Calculated properties

Formula	Space group	Case	Method	Cell volume per atom [Å³/atom]	expt.
HgMg5O6	Cmmm	P = 5 GPa	r²SCAN	10.1	-
Nb2MnO6	P42/mnm	+0.8% [110] uniaxial strain	CHGNet 0.3.0 (machine-learned potential)	12.4	unstrained Nb2MnO6 (Pbcn): volume = 11.73 Å³/atom (diffraction)
cubic CaCsBr3	-	-	PBEsol	36.0	-
TiZr2HfN4	P2/m	biaxial ε∥ = +2.4%, (001) plane	r²SCAN	11.7	-
HfSrO3	R3m	P = 10 GPa	PBEsol	13.2	-
Ru4WNbTa2	P4mm	P = 8 GPa	PBEsol	14.9	-
NiPtV	Imm2	biaxial ε∥ = -2.4%, (010) plane	CHGNet 0.3.0 (machine-learned potential)	13.0	-
CoIrPrP2	P3221	-	PBE	17.2	-
TiMoCN	P4/mmm	-	LDA	9.6	-
ordered Cd0.5Hg0.5Te	R3m	-	PBE+D3(BJ)	34.7	-
SnGeSi2O8	P1	+0.75% [001] uniaxial strain	PBE	18.5	-
CaC2-type LaC2	-	P = 6 GPa	PBE	16.1	LaC2 (I4/mmm) at ambient pressure: volume = 16.95 Å³/atom (diffraction)
AlGa2As3	Imm2	biaxial ε∥ = -0.75%, (001) plane	GFN1-xTB (tight binding)	23.0	-
Rh2ThSi2	I4/mmm	biaxial ε∥ = +2.4%, (100) plane	r²SCAN	17.5	-
FeInPI	P4mm	-	rev-vdW-DF2	24.9	-
moissanite-6H (SiC)	-	initial structure: P63mc, variant 2	LDA	10.1	volume = 10.36 Å³/atom (6-layer polytype, diffraction)
CdCl2-type MgCl2	-	biaxial ε∥ = -1.2%, (0001) plane	PBE+D2	22.4	unstrained MgCl2 (R-3m): volume = 21.88 Å³/atom (diffraction)
Re3Mo	P63/mmc	-	MACE-MPA-0 (machine-learned potential)	15.4	-
Hf2SiGe3N8	Cm	-	AM05	11.0	-
HgCd2STe2	Imm2	-	r²SCAN	31.9	-
PdIrGe	P4/nmm	-	r²SCAN	15.8	-
GaAs	-	biaxial ε∥ = -0.8%, (001) plane	GFN1-xTB (tight binding)	23.9	unstrained GaAs (F-43m): volume = 22.59 Å³/atom (diffraction)
V2TiRuO8	Imm2	-	MACE-MPA-0 (machine-learned potential)	10.6	-
FeNi	P-6m2	-	SevenNet-l3i5 (machine-learned potential)	11.2	FeNi (P4/mmm): volume = 11.49 Å³/atom (diffraction)